At the r²SCAN, from the optical spectrum level, Y6Bi2O6Te in I4/mmm shows a Drude plasma frequency of 3.94 eV. At the r²SCAN+rVV10 level, the MgSb2 (103) surface in No. 71 shows an E_surf of 0.4 J/m^2. According to scattering in proportion to the density of states in r²SCAN with spin-orbit coupling, In4Te2S in No. 18 (temperature: 300, doping: 19) has a S (ne = 10¹⁹ cm⁻³, T = 300 K, τ⁻¹ ∝ DOS) of -84 μV K⁻¹ and a S (p = 10¹⁹ cm⁻³, T = 300 K, 1/τ ∝ DOS) of 226 μV K⁻¹. At the r²SCAN+rVV10 level, Sc3Si2B4 in No. 189 shows a volume per atom of 12 Å³/atom. At the DFT (r2SCAN) level, La2P3N7 in No. 113 shows a magnetic moment per atom of 0.0 Bohr magnetons per atom. According to r²SCANh, CdZn3Si4As8 in P-4 has a volume per atom of 22 Å³/atom. At the r²SCAN+rVV10 level, B2AsP in No. 115 shows a magnetic moment per atom of 0.0 Bohr magnetons per atom. According to hybrid DFT (HSE06), MgSb2O4 in P42/mbc has a theoretical Eg^dir of 3.42 eV. At the DFT (r2SCAN) level, CaNiCuP2 in No. 119 shows a lowest principal value of ρe-ph at 300 K from the r2SCAN functional of 11.62 μΩ-cm, a r2SCAN electrical resistivity anisotropy ratio (max/min) of 1.28, a ρph(77 K) from Ziman's formula with r2SCAN of 1.82 μΩ-cm, a temperature coefficient of the phonon-limited resistivity at 300 K in r2SCAN of 0.381 % per K, a r2SCAN Drude scattering time τ at 300 K of 19.4 fs and a ħω_p (r²SCAN) of 4.30 eV. According to Boltzmann equation in r²SCAN, BeScAlTiO6 in No. 33 (temperature: 300) has an average phonon linewidth-to-frequency ratio at 300 K from the Boltzmann transport equation with r2SCAN of 1.39 % and a wave-like tunneling fraction of the lattice thermal conductivity at 300 K from the Boltzmann transport equation with r2SCAN of 9.13 %. At the DFT (r2SCAN) level, the HgZnSe2 (110) surface in No. 33 shows an E_surf of 0.2 J/m^2. According to r²SCAN, at 300 K with vibrations, Cu3As in No. 59 has a mean atomic volume at T = 300 K (r²SCAN, lattice vibrations included) of 13.12 Å³/atom. Experiment gives Cu3As (P-3c1) a volume of 13.48 Å³/atom (diffraction). According to DFT (r2SCAN), Sr4HfO6 in No. 167 has a compression modulus of 97 GPa. According to DFT (r2SCAN), ScAsS in No. 156 has a volume per atom of 21 Å³/atom. At the DFT (r2SCAN) level, BeGa2Se4 in No. 82 shows an ion-clamped dielectric constant (r²SCAN) of 6.74. At the PBE0 level, AcZrNbO6 in No. 33 shows a volume per atom of 14 Å³/atom. According to DFT (r2SCAN), MoO3 in No. 148 (temperature: 300) has a κL along the highest-κ direction at 300 K (r2SCAN, BTE) of 4.26 W m⁻¹ K⁻¹, an isotopically pure average lattice thermal conductivity at 300 K (r2SCAN, BTE) of 4.23 W m⁻¹ K⁻¹, a Γ_4ph/Γ_total of heat-carrying phonons at 300 K (r2SCAN, BTE) of 7.9 %, a phonon mean-free-path at a normalised accumulated thermal conductivity of 0.5 at 300 K (Peierls–Boltzmann equation, r²SCAN) of 14.1 nm, a κL along a at 300 K (BTE, r2SCAN) of 4.18 W m⁻¹ K⁻¹ and a r2SCAN lattice thermal conductivity κL in the b direction at 300 K from the phonon Boltzmann equation of 4.18 W m⁻¹ K⁻¹. At the DFT (r2SCAN) level, Al15BN16 in No. 156 shows a magnetic moment per atom of 0.0 Bohr magnetons per atom. According to r²SCANh, BaPbTi2O6 in No. 38 (remark: without LO-TO splitting) has a highest-frequency Γ mode without LO–TO splitting of 696 cm-1. At the r²SCAN+D4 level, Hg2O in P3121 shows a volume per atom of 19 Å³/atom. At the DFT (r2SCAN) level, the Sc8MgRu12Sn3 (103) surface in No. 139 shows an E_surf of 2.0 J/m^2. At the DFT (r2SCAN) level, the (0001) surface of CaSn2As2 in R-3m shows an ionization potential (IP) of 3.8 eV. According to hybrid DFT (HSE06), In4GaAl3Te8I4Br4 in No. 156 has a theoretical Eg^dir of 1.69 eV and a theoretical band gap including spin-orbit coupling of 1.34 eV. According to hybrid DFT (HSE06), AgNbS2 in No. 160 has a theoretical Eg of 0.3 eV.